{"formula": "antifluorite Rb2O", "sg": "Fm-3m", "xc": "HSE03", "calculated smallest valence-to-conduction band gap at the same k-point [eV]": 3.288}
{"formula": "monoclinic TiGeSiO6", "sg": "P2, monoclinic", "case": "uniaxial [001] strain of -1.2%", "xc": "r2SCAN", "conduction-band effective mass [m_0]": 3.30}
{"formula": "rhombohedral GaBiO3", "sg": "R-3c, rhombohedral", "xc": "PBE", "calculated smallest valence-to-conduction band gap at the same k-point [eV]": 2.520}
{"formula": "orthorhombic Zn3SeTe2", "sg": "Imm2, orthorhombic", "xc": "PET-OMat-S (machine-learned potential)", "incompressibility [GPa]": 47}
{"formula": "orthorhombic Rb2Se3", "sg": "Cmc2_1, orthorhombic", "case": "uniaxial [010] strain of -1.5%", "xc": "PBEsol", "conduction-band effective mass [m_0]": 0.49}
{"formula": "RbTaO3", "sg": "Amm2", "xc": "HSE06", "calculated smallest valence-to-conduction band gap at the same k-point [eV]": 4.475}
{"formula": "AgAsO2", "sg": "C2", "case": "+1% uniaxial strain along [001]", "xc": "PBEsol", "longest center-to-vertex distance in the Ag coordination polyhedron [Å]": 2.607, "mean strain normal to the load axis [%]": -0.279}
{"formula": "MoCrNi2", "sg": "P4/mmm", "case": "+2.4% biaxial strain in the (001) plane", "xc": "PET-MAD-S 1.6 (machine-learned potential)", "average volume per atom [A^3/atom]": 12.1}
{"formula": "L12 FeNi3", "sg": "Pm-3m, cubic", "case": "using the Ni3Al cell parameters", "xc": "PBE", "net spin moment [μB per atom]": 1.19, "lab value": "unstrained FeNi3 (Cu3Au type, Pm-3m): saturation moment per atom 1.2 μB (0 K, ordered state)"}
{"formula": "tetragonal MgSnO2", "sg": "P4mm, tetragonal", "case": "at a pressure of 4 GPa", "xc": "PBE+D3(BJ)", "directionally averaged hole effective mass (harmonic mean) [m_0]": 0.681}
{"formula": "rhombohedral Ga5P2As2Sb", "sg": "R3m, rhombohedral", "case": "under biaxial strain of -2.4% in the (10-10) plane", "xc": "GFN1-xTB (tight binding)", "strain energy E_s [meV atom⁻¹]": 10.07, "mean in-plane stress σ_∥ (positive = tensile) [GPa]": -2.884}
{"formula": "CuAu-ordered GaAlAs2", "xc": "WC", "calculated smallest valence-to-conduction band gap at the same k-point [eV]": 0.912}
{"formula": "rock-salt NaBr", "case": "under biaxial strain of -1.2% in the (001) plane", "xc": "PBE+D3(BJ)", "conduction-band effective mass [m_0]": 0.31}
{"formula": "orthorhombic W3NbSe8", "sg": "Imm2, orthorhombic", "case": "under biaxial strain of +1% in the (010) plane", "xc": "LDA", "calculated VBM–CBM gap [eV]": 0.00}
{"formula": "rhombohedral Co3RuSi8", "sg": "R-3m, rhombohedral", "case": "at a pressure of 8 GPa", "xc": "SevenNet-0 (machine-learned potential)", "average volume per atom [A^3/atom]": 12.8}
{"formula": "tetragonal HgZnS2", "sg": "P-4m2, tetragonal", "xc": "PBE", "directionally averaged hole effective mass (harmonic mean) [m_0]": 0.190, "G_Hill [GPa]": 16.89, "VRH-averaged elastic modulus E [GPa]": 46.22, "second-order elastic constant C11 [GPa]": 88.39, "second-order elastic constant C12 [GPa]": 34.54}
{"formula": "hexagonal ZnCdS2", "sg": "P-6m2, hexagonal", "xc": "vdW-DF-cx", "average volume per atom [A^3/atom]": 25.4}
{"formula": "monoclinic Al3ScO6", "sg": "Cm, monoclinic", "case": "under biaxial strain of +1% in the (100) plane, other dimensions fixed", "xc": "PBE", "remark": "doubtful", "conduction-band effective mass [m_0]": 1.64}
{"formula": "YGaAl2N4", "sg": "Pm", "case": "on the lattice of InGaAl2N4", "xc": "PBEsol", "directionally averaged hole effective mass (harmonic mean) [m_0]": 2.465}
{"formula": "NiCuAl2", "sg": "P2/m", "case": "+0.5% biaxial strain in the (001) plane", "xc": "PBEsol", "electronic density of states near the Fermi level (within about 0.2 eV) [states/eV per atom]": 0.363, "avg. Fermi velocity v_F [10⁵ m/s]": 6.701, "strain energy E_s [meV atom⁻¹]": 0.573, "mean in-plane stress σ_∥ (positive = tensile) [GPa]": 1.466}
{"formula": "tetragonal Ni3Co4Mn", "sg": "P-4m2, tetragonal", "case": "uniaxial [001] strain of -1%", "xc": "PBE", "a-axis lattice constant [Å]": 3.569, "cell length c [Å]": 6.979, "D_calc [g/cm³]": 8.721, "⟨d_NN⟩ [Å]": 2.477, "smallest first-neighbour distance of manganese [Å]": 2.523, "longest center-to-vertex distance in the Mn coordination polyhedron [Å]": 2.533}
{"formula": "trigonal GaIn2P3", "sg": "P3m1, trigonal", "case": "uniaxial [0001] strain of +1.5%", "xc": "GFN1-xTB (tight binding)", "strain energy E_s [meV atom⁻¹]": 1.799, "uniaxial normal stress (compression negative) [GPa]": 1.560}
{"formula": "NiZr", "sg": "Pm-3m", "xc": "PBEsol", "D_calc [g/cm³]": 7.850, "⟨d_NN⟩ [Å]": 2.741, "a-axis lattice constant [Å]": 3.165, "average distance from the Zr site to its 8 nearest neighbors [Å]": 2.741}
{"formula": "TiMn2", "sg": "P63/mmc", "case": "-1.5% uniaxial strain along [1-100]", "xc": "PBEsol", "average volume per atom [A^3/atom]": 12.1, "lab value": "unstrained TiMn2 (P63/mmc): volume 13.38 Å³/atom (diffraction)"}
{"formula": "orthorhombic Pb4CGe3", "sg": "Amm2, orthorhombic", "xc": "PET-OMat-S (machine-learned potential)", "incompressibility [GPa]": 42}
{"formula": "monoclinic Ge2Bi2SeTe4", "sg": "Cm, monoclinic", "case": "under biaxial strain of +1% in the (001) plane", "xc": "r2SCAN", "directionally averaged hole effective mass (harmonic mean) [m_0]": 0.117}
{"formula": "triclinic NiAg2NaF6", "sg": "P1, triclinic", "xc": "PBE+U", "average volume per atom [A^3/atom]": 14.3}
{"formula": "tetragonal C3Sn", "sg": "P-4m2, tetragonal", "xc": "PBE", "average volume per atom [A^3/atom]": 10.4}
{"formula": "zinc-blende SnC", "xc": "PBEsol", "average volume per atom [A^3/atom]": 15.9}
{"formula": "rhombohedral Al3In2P3As2", "sg": "R3m, rhombohedral", "xc": "PBEsol", "directionally averaged hole effective mass (harmonic mean) [m_0]": 0.231}
{"formula": "orthorhombic InSc3N4", "sg": "Pmmm, orthorhombic", "case": "shear strain of +1.5% between the [100] and [010] directions", "xc": "PBE", "remark": "doubtful", "static dielectric constant": 58.2}
{"formula": "trigonal Mo3WS4Se4", "sg": "P3m1, trigonal", "case": "under biaxial strain of +2% in the (0001) plane", "xc": "PBE+D3(BJ)", "strain energy E_s [meV atom⁻¹]": 10.93, "mean in-plane stress σ_∥ (positive = tensile) [GPa]": 4.733}